L12 Pd3Sn in Pm-3m, no. 221, +1.5% biaxial strain in the (111) plane / r2SCAN / lattice constant a: 4.023 Å / density: 11.17 g/cm³ / mean distance to the nearest neighbour: 2.818 Å / shortest distance from Sn to its first shell of neighbours: 2.818 Å / longest distance from Sn to its first shell of neighbours: 2.872 Å / strain normal to the (111) plane: -1.343 % [observed: unstrained Pd3Sn (Pm-3m): a = 3.975 Å]
Li1 O4 Rb1 S1 in F-43m, no. 216 / MACE-MPA-0 (machine-learned potential) / energy of formation: -2.04 eV per atom
Ru1 Ti4 W1 in P4/mmm, no. 123 / r2SCAN / resistivity times mean free path, ρλ (along c): 14.06 10⁻¹⁶ Ω m²
WPdNi2 in I-4m2 / r2SCAN / energy of formation: 0.01 eV per atom
Co9 Ta2 Ti1 in P-3m1, no. 164 / MACE-MPA-0 (machine-learned potential) / volume: 12.0 Å³ per atom
In2Ga3As4P in Cm / HSE06 / mean electron mass: 0.06 electron masses
Al1 Pd2 Zr1 in Immm, no. 71 / PET-OMAD-S (machine-learned potential) / highest zone-centre vibration of the computed cell: 258.5 cm⁻¹
Ba1 Ge1 Zn1 in P6_3/mmc, no. 194 / r2SCAN / lattice constant a: 4.424 Å / lattice constant c: 9.781 Å / density: 5.516 g/cm³ / mean distance to the nearest neighbour: 2.881 Å / shortest distance from Zn to its first shell of neighbours: 2.554 Å / longest distance from Zn to its first shell of neighbours: 2.554 Å [observed: a = 4.457, c = 9.655 Å (diffraction)]
As1 Co1 O4 in C2/m, no. 12, +1.2% biaxial strain in the (100) plane / rVV10 / lowest optical phonon at the zone centre (negative if imaginary): 203.3 cm⁻¹
As2 Cu1 Sc3 Te2 in P-4m2, no. 115 / SevenNet-l3i5 (machine-learned potential) / energy of formation: -0.73 eV per atom
Ti3Ta3Al2C4 in P-3m1 / PET-MAD-S 1.6 (machine-learned potential) / bulk modulus: 168 GPa
Bi1 Ga4 P3 in R3m, no. 160 / PET-OMAD-S (machine-learned potential) / shear modulus (Hill average): 28.85 GPa / Young's modulus (Hill average): 75.50 GPa / elastic constant C11: 106.1 GPa / elastic constant C12: 48.51 GPa / elastic constant C13: 39.70 GPa / elastic constant C33: 124.1 GPa
Cd1 Ga2 O4 in P-42m, no. 111, -1.2% biaxial strain in the (001) plane / SevenNet-0 (machine-learned potential) / energy relative to the unstrained cell: 1.726 meV/atom / mean in-plane stress, positive in tension: -1.603 GPa
Al1 V2 in Cmcm, no. 63, at 6 GPa / LDA / density of states within about 0.2 eV of the Fermi level: 0.899 states/eV per atom
C1 N1 Nb2 W2 in I-4m2, no. 119 / SevenNet-l3i5 (machine-learned potential) / shear modulus (Hill average): 72.36 GPa / Young's modulus (Hill average): 193.3 GPa / elastic constant C11: 345.5 GPa / elastic constant C12: 131.2 GPa / elastic constant C13: 134.9 GPa / elastic constant C33: 277.7 GPa
Co3 Rh1 Zn4 in P4/mmm, no. 123 / HSE06 (remark: doubtful: the cell isn't fully relaxed; without LO-TO splitting) / top optical phonon: 227 cm⁻¹
ZnInGaTe4 in I-4 / B3LYP / computed band gap: 2.08 eV
N1 Ti2 in R-3m, no. 166 / r2SCAN / density of states within about 0.2 eV of the Fermi level: 0.800 states/eV per atom / mean Fermi velocity: 3.076 10⁵ m/s / Drude plasma energy (mean over directions): 4.400 eV / Drude plasma energy (in the basal plane): 4.181 eV / Drude plasma energy (along c): 4.810 eV / resistivity times mean free path, ρλ (mean over directions): 9.025 10⁻¹⁶ Ω m²
Ag1 Sb1 Sn1 in I4mm, no. 107 / PBEsol+SOC / density of states within about 0.2 eV of the Fermi level: 0.475 states/eV per atom
Y4Se5S in P-1 / r2SCAN / static permittivity: 16.9
ordered Si0.5Sn0.5 in Cm, no. 8, at 3 GPa / HSE06 (remark: doubtful) / computed band gap: 0.26 eV
Ge1 S2 Se6 Sn3 in P3m1, no. 156 / rVV10 / volume: 25.3 Å³ per atom
N3 Ta1 Ti1 V1 in P-6, no. 174 / PBEsol / elastic constant C33: 659.5 GPa / elastic constant C44: 153.8 GPa / Drude plasma energy (mean over directions): 3.174 eV / Drude plasma energy (in the basal plane): 2.778 eV / Drude plasma energy (along c): 3.845 eV / resistivity times mean free path, ρλ (mean over directions): 21.08 10⁻¹⁶ Ω m²
LaPd4Zn2 in I4/mmm / PBEsol (remark: without LO-TO splitting) / top optical phonon: 210 cm⁻¹
C2 Eu1 in I4/mmm, no. 139, +3% biaxial strain in the (001) plane / HSE06 (remark: without LO-TO splitting) / top optical phonon: 1915 cm⁻¹ [observed: unstrained C2 Eu1 (C2/c): highest zone-centre phonon 1837 cm⁻¹ (powder, Raman)]
Rb2CdZn2O4 in C2/m / LDA / volume: 15.3 Å³ per atom
Cu2 S2 Se1 Sn1 in Imm2, no. 44 / LAK (remark: doubtful: it includes the strain energy of another functional's geometry) / energy of formation: -0.45 eV per atom
ordered BaSe0.25Te0.75 in Pmmm, no. 47, at 6 GPa / r2SCAN (remark: without LO-TO splitting) / top optical phonon: 145 cm⁻¹
ordered AlAs0.5Sb0.5 in I-42d, no. 122 / HSE06 / computed band gap: 1.84 eV
Zn2SeTe in P3m1 / DD-RSH-CAM / computed band gap: 1.68 eV [observed: ZnSe0.5Te0.5 (alloy, F-43m): band gap 2.12 eV]
Cr2WNi9 in P-3m1 / PBEsol / density of states within about 0.4 eV of the Fermi level: 0.967 states/eV per atom / spin polarisation near the Fermi level: 58.64 % / shear modulus (Hill average): 111.0 GPa / Young's modulus (Hill average): 287.6 GPa / highest zone-centre vibration of the computed cell: 291.3 cm⁻¹ / largest spin moment on one atom: 2.477 μB
H1 Na1 Se1 Zn1 in R-3m, no. 166 / PET-OMAD-S (machine-learned potential) / elastic constant C44: 17.51 GPa / Poisson's ratio (Hill average): 0.262 / longitudinal speed of sound in a polycrystal: 3.911 km/s / transverse speed of sound in a polycrystal: 2.220 km/s / elastic Debye temperature: 279.9 K